compound & symmetry & theory & volume [Å³/atom] & observed \\
\hline
Tl3Y2 & P4/m & r²SCAN & 27.1 & - \\
LiO3Sb & Pnna & HSE06 & 10.8 & volume 10.78 Å³/atom (diffraction) \\
BaHgS4Sn & Ama2 & HSE06 & 28.7 & BaHgS4Sn (Pnn2): volume 27.66 Å³/atom (diffraction) \\
Al2B6Sc & P6/mmm & r²SCAN & 8.9 & - \\
O2SrZn & Pnma & HSE06 & 13.8 & volume 13.90 Å³/atom (diffraction) \\
Li3Pd4Cu2 & P-3m1 & r²SCAN & 13.2 & - \\
As2HgSn & I-42d & r2SCAN+rVV10 & 28.1 & - \\
Be2Ir3Pr & P6/mmm & r²SCAN & 14.9 & - \\
HO3Sb & P2_1/c & r²SCAN & 11.3 & - \\
KNa2 & P-3m1 & r²SCAN & 48.9 & KNa2 (P63/mmc): volume 49.76 Å³/atom (diffraction) \\
GePo2Y3 & P-3m1 & r²SCAN & 29.9 & - \\
NRuV2 & P6_3/mmc & r²SCAN & 11.1 & - \\